Simulation summary

Formula	Space group	Case	Functional	Remark	Result	experimental value
rock-salt ScSb	Fm-3m	neutral Sc vacancy, 32-atom cell	DFT (PBE)	-	mean outward shift of the defect site's first shell of neighbours -0.043 Å; largest shift of a host atom 0.043 Å	-
Y₂PtNiBi₂	R3m, No. 160	Ni-site Au, 1 of 4 replaced	PET-OMat-S (machine-learned potential)	-	substitution energy -0.12 eV	-
Sn₂S₃Se	P3m1, No. 156	Se-site Sb, 1 of 4 replaced	PBE+D3(BJ)	-	substitution energy 1.49 eV	-
Y₂Lu₂S₅O	C2, No. 5	-	r2SCAN meta-GGA	-	density 5.220 g/cm³; mean distance to the nearest neighbour 2.476 Å; lattice constant a 11.65 Å; lattice constant b 6.531 Å; lattice constant c 6.847 Å; β of the conventional cell 120.7 °	-
cubic perovskite CsCaF3	Pm-3m	-	DFT (PBE)	-	volume 19.3 Å³/atom	-
Ta₂WNb₂MoC₃N₃	Cm, No. 8	-	r2SCAN meta-GGA	-	density of states within about 0.4 eV of the Fermi level 0.290 states/eV per atom; energy of mixing from Ta2WNb3C3N3 and Ta2WMo3C3N3 in the P31m structure -18.22 meV/atom	-
Sc4InGa	P-6m2	(11-20) surface, 7.4 Å film	MACE-MPA-0 (machine-learned potential)	-	surface energy 1.11 J/m2	-
vacancy-ordered double perovskite Rb₂WCl₆	-	-	DFT (PBEsol)	-	volume 26.5 Å³/atom	volume = 27.42 Å³/atom (293 K, diffraction)
NbSi₃C₄	P3m1, No. 156	C-site P (site 2 of 4), 1 of 16 replaced	r2SCAN meta-GGA	-	lattice constant a 3.136 Å; lattice constant c 10.92 Å; mean distance from the doped site to its 4 nearest neighbours 2.330 Å; change in volume per atom 2.460 %	-
MnP-type chromium phosphide	-	(100) face, slab thickness = 7.9 Å	r2SCAN meta-GGA	doubtful: it includes the strain energy of another functional's geometry	surface energy 2.72 J/m2	-
ZrMoTe₈	P422, No. 89	(100) face, slab thickness = 6.6 Å	DFT (PBE)	-	mean distance to the nearest neighbour 2.800 Å; distance between the film's outermost nuclei 4.397 Å; shortest distance between two atoms 2.781 Å	-
tetragonal WSi2	I4/mmm	(001) surface, 7.8 Å film	PET-OMAD-S (machine-learned potential)	-	surface energy 2.49 J/m2	-